First-principles data

HISS+SOC gives Pt₂PdGe [C2/m, #12] a computed bandgap of 0.00 eV.
HSE06 predicts that a (110) slab of Ba₃O₂ [I4₁md, #109] (5.5 Å thin film) has a computed bandgap of 0.00 eV.
WC predicts that a (110) slab of ScZrPtPd [F-43m, #216] (9.3 Å thin film) has a computed bandgap of 0.00 eV.
r2SCAN+SOC predicts that YRh₂GaSi [P4/nmm, #129] has a computed bandgap of 0.00 eV.
TM gives MgFePd₆ [P4/mmm, #123] a computed bandgap of 0.00 eV.
PBEsol gives Mg₈Rh₂Au [C2/m, #12] a computed bandgap of 0.00 eV.
HSE06 gives Y3PdAl5 [P-62m] a computed bandgap of 0.00 eV.
HISS predicts that the (010) surface of Ca2PdCuAl4 [Amm2] (8.3 Å film) has a computed bandgap of 0.00 eV.
HSE06+D3(BJ) gives an isolated sheet of NbSeTe [R3m, #160] (2-layer) a computed bandgap of 0.00 eV.
r2SCAN-L predicts that a sheet of TiS2 [C2/m] (3 layers) has a computed bandgap of 0.15 eV. Measurements on TiS2 (P-3m1) find a band gap of 1.0 eV (film, 1 layer, ARPES).
MVS predicts that a (001) slab of Y₂Pt₂In₃ [C2/m, #12] (13.6 Å thin film) has a computed bandgap of 0.00 eV.
GW (G0W0 from r2SCAN) gives Mg₃BeGe₄P₈ [C2, #5] a computed bandgap of 1.98 eV.
BEEF-vdW predicts that ordered In₀.₂Ga₀.₈As [Cm, #8] has a computed bandgap of 0.15 eV. In experiments on In0.2Ga0.8As (alloy, F-43m), the band gap is 1.13 eV (film, 300 K, direct, epitaxial single crystal on (100) GaAs, n = 1e17 to 1e18 cm-3, electroreflectance).
r2SCAN gives the (100) surface of Hf2NiZnN [P4/nmm] (13.6 Å film) a computed bandgap of 0.00 eV.
HSE12 predicts that an isolated sheet of Nb₂Mo₂O₁₁ [R-3m, #166] (layer count 1) has a computed bandgap of 4.17 eV.
PBEsol gives the (010) surface of MnRh3Pt [P21/m] (7.6 Å film) (remark: not the ground state) a computed bandgap of 0.00 eV.